CaMgLa4S6 (P2/m) by r2SCAN meta-GGA => lattice constant a 7.046 angstrom, b lattice parameter 4.052 angstrom, c-axis length 10.06 angstrom, density ρ 4.697 g cm⁻³, mean nearest-neighbour (NN) spacing 2.804 angstrom, β angle of the conventional unit cell 90.04 degrees
tetragonal Cu2ZnSnS4 (P-42c, tetragonal), Ge_Sn, 1/4 substitution by r2SCAN meta-GGA => lattice constant a 5.388 angstrom, c-axis length 10.75 angstrom, avg. dopant–NN distance (4 neighbors) 2.275 angstrom, change in average atomic volume -1.633 %
monoclinic MgGa5 (C2/m, monoclinic) by DFT (PBEsol) => lattice constant a 9.662 angstrom, b lattice parameter 4.011 angstrom, c-axis length 5.866 angstrom, density ρ 5.785 g cm⁻³, mean nearest-neighbour (NN) spacing 2.856 angstrom, β angle of the conventional unit cell 109.6 degrees
tetragonal Ta8CuAuAlGa (P422, tetragonal) by r2SCAN meta-GGA => lattice constant a 6.343 angstrom, c-axis length 5.077 angstrom, density ρ 14.67 g cm⁻³, mean nearest-neighbour (NN) spacing 2.617 angstrom, average distance between Ga and its 10 nearest neighbours 2.697 angstrom, average distance between Al and its 10 nearest neighbours 2.664 angstrom
BaSn2O3 (Pca21) by DFT (PBEsol) => lattice constant a 9.603 angstrom, b lattice parameter 8.542 angstrom, c-axis length 5.751 angstrom
tetragonal CaLa2Pd3 (P4/mmm, tetragonal), Y_La, 1/8 substitution by r2SCAN meta-GGA => lattice constant a 3.594 angstrom, c-axis length 10.91 angstrom, avg. dopant–NN distance (14 neighbors) 3.276 angstrom, change in average atomic volume -1.130 %
α-cristobalite GeO2 (P41212, tetragonal) by HSE06 hybrid DFT => lattice constant a 5.098 angstrom, c-axis length 7.218 angstrom, density ρ 3.705 g cm⁻³, mean nearest-neighbour (NN) spacing 1.736 angstrom, average distance between O and its 2 nearest neighbours 1.737 angstrom; vs experiment: a = 4.99, c = 7.06 Å (α-cristobalite type); GeO2 (phase not stated): density = 4.228 g/cm³ (given as specific gravity)
ScIn2Te4 (C2/m) by r²SCAN+D3(BJ) => lattice constant a 7.485 angstrom, b lattice parameter 4.328 angstrom, c-axis length 14.93 angstrom, density ρ 5.477 g cm⁻³, mean nearest-neighbour (NN) spacing 2.855 angstrom, average distance between Te and its 3 nearest neighbours 2.875 angstrom
Ni2SiO4 spinel, Ir_Si, 1/4 substitution by HSE06 hybrid DFT => lattice constant a 8.146 angstrom, avg. dopant–NN distance (4 neighbors) 1.916 angstrom, change in average atomic volume 3.710 %
tetragonal Zr2Pd9Al (P4/mmm, tetragonal), Hf_Zr, 1/4 substitution by r2SCAN meta-GGA => lattice constant a 3.966 angstrom, c-axis length 11.80 angstrom, avg. dopant–NN distance (12 neighbors) 2.808 angstrom, change in average atomic volume -0.209 %
Nb3Rh (Pm-3n), Mo substituting for Rh, 1 in 8 by r2SCAN meta-GGA => lattice constant a 5.156 angstrom, avg. dopant–NN distance (12 neighbors) 2.879 angstrom, change in average atomic volume 0.424 %
orthorhombic Y5Ga2Sn (Fmmm, orthorhombic) by r2SCAN meta-GGA => lattice constant a 11.11 angstrom, b lattice parameter 11.11 angstrom, c-axis length 13.85 angstrom
Pb2AlTaO6 (Fm-3m) by DFT (PBEsol) => lattice constant a 7.828 angstrom
tetragonal PbSe2 (I4/mcm, tetragonal) by r2SCAN meta-GGA => lattice constant a 6.474 angstrom, c-axis length 7.812 angstrom; vs experiment: a = 6.427, c = 7.703 Å (powder X-ray diffraction)
orthorhombic Pd4Ni2Ge2Si (Amm2, orthorhombic) by r2SCAN meta-GGA => lattice constant a 3.518 angstrom, b lattice parameter 10.88 angstrom, c-axis length 6.409 angstrom
NbW4Mo (C2/m), Zr substituting for W (next to 2 Mo, 1 Nb and 5 W), 1 in 24 by r2SCAN meta-GGA => lattice constant a 9.567 angstrom, b lattice parameter 4.526 angstrom, c-axis length 5.512 angstrom, avg. dopant–NN distance (8 neighbors) 2.819 angstrom, change in average atomic volume 0.882 %
tetragonal CaPd4Sn2 (I4/mcm, tetragonal), Cd_Pd, 1/16 substitution by r2SCAN meta-GGA => lattice constant a 8.071 angstrom, c-axis length 8.555 angstrom, avg. dopant–NN distance (11 neighbors) 2.952 angstrom, change in average atomic volume 1.605 %
monoclinic K2NaTlI4 (P2/m, monoclinic), Se_I (next to 3 K, 2 Na and 1 Tl), 1/16 substitution by HSE06 hybrid DFT => lattice constant a 8.524 angstrom, b lattice parameter 4.903 angstrom, c-axis length 8.518 angstrom, avg. dopant–NN distance (6 neighbors) 3.258 angstrom, change in average atomic volume -1.878 %
NbPt3 (P21/m), Ag substituting for Nb (site 2 of 2), 1 in 8 by r2SCAN meta-GGA => lattice constant a 4.898 angstrom, b lattice parameter 5.586 angstrom, c-axis length 9.322 angstrom, avg. dopant–NN distance (12 neighbors) 2.852 angstrom, change in average atomic volume 0.117 %
monoclinic BaSrSn2Se4 (P2/m, monoclinic), I_Se (next to 1 Ba, 3 Sn and 2 Sr), 1/16 substitution by DFT (PBEsol) => lattice constant a 7.813 angstrom, b lattice parameter 4.430 angstrom, c-axis length 7.486 angstrom, avg. dopant–NN distance (6 neighbors) 3.345 angstrom, change in average atomic volume 2.417 %
orthorhombic SnSb3 (Pmm2, orthorhombic), Bi_Sb (next to 2 Sb and 4 Sn), 1/24 substitution by r2SCAN meta-GGA (remark: doubtful: the cells may differ in a second way, such as a distortion that only some of them made, so their differences needn't come from the stated change) => lattice constant a 4.308 angstrom, b lattice parameter 6.123 angstrom, c-axis length 4.614 angstrom, avg. dopant–NN distance (6 neighbors) 3.183 angstrom, change in average atomic volume 2.841 %
chalcopyrite MgGeP2, Pd_Mg, 1/8 substitution by r2SCAN meta-GGA => lattice constant a 5.791 angstrom, c-axis length 10.31 angstrom, avg. dopant–NN distance (4 neighbors) 2.372 angstrom, change in average atomic volume -1.729 %
BaTiP2 (P4/nmm) by r2SCAN meta-GGA => lattice constant a 4.732 angstrom, c-axis length 9.161 angstrom, density ρ 4.002 g cm⁻³, mean nearest-neighbour (NN) spacing 2.568 angstrom, average P nearest-neighbor distance 2.376 angstrom
tetragonal LaSc2O4 (I41/amd, tetragonal), Lu_Sc, 1/8 substitution by r2SCAN meta-GGA => lattice constant a 6.594 angstrom, c-axis length 9.332 angstrom, avg. dopant–NN distance (6 neighbors) 2.255 angstrom, change in average atomic volume 1.310 %
rhombohedral ScIn2CrS6 (R3, rhombohedral) by r2SCAN meta-GGA => lattice constant a 6.422 angstrom, c-axis length 17.28 angstrom
tetragonal Ag4Cu (P4/mmm, tetragonal), Mg_Ag (site 5 of 5), doped with 12.5% magnesium by r2SCAN meta-GGA (remark: doubtful: the k-mesh, or the interpolation on it, may be too coarse) => lattice constant a 2.886 angstrom, c-axis length 19.53 angstrom
rhombohedral Mg2RhBiO6 (R3, rhombohedral), Pt_Rh, 1/4 substitution by r2SCAN meta-GGA => lattice constant a 5.284 angstrom, c-axis length 14.11 angstrom, avg. dopant–NN distance (6 neighbors) 2.021 angstrom, change in average atomic volume 0.984 %
V2GaC MAX phase, Pb_Ga, 1/8 substitution by r2SCAN meta-GGA => lattice constant a 2.943 angstrom, c-axis length 12.84 angstrom, avg. dopant–NN distance (12 neighbors) 2.859 angstrom, change in average atomic volume 2.296 %
tetragonal Mg3Pd12Ga (P4/mmm, tetragonal), Cu_Pd (site 4 of 5), 1/24 substitution by DFT (PBEsol) => lattice constant a 3.893 angstrom, c-axis length 15.50 angstrom, avg. dopant–NN distance (12 neighbors) 2.739 angstrom, change in average atomic volume -0.571 %
D019 Ti3Sn, Pt_Sn, 1/6 substitution by r2SCAN meta-GGA => lattice constant a 5.829 angstrom, c-axis length 4.768 angstrom, avg. dopant–NN distance (12 neighbors) 2.877 angstrom, change in average atomic volume -1.639 %
tetragonal YZrGe (I4/mmm, tetragonal), As_Ge, 1/10 substitution by r2SCAN meta-GGA => lattice constant a 4.144 angstrom, c-axis length 15.98 angstrom, avg. dopant–NN distance (9 neighbors) 2.995 angstrom, change in average atomic volume -0.344 %
hexagonal LaIr3Ni2 (P6/mmm, hexagonal), Fe_Ni, 1/12 substitution by r2SCAN meta-GGA => lattice constant a 5.292 angstrom, c-axis length 4.028 angstrom, avg. dopant–NN distance (6 neighbors) 2.535 angstrom, change in average atomic volume 0.492 %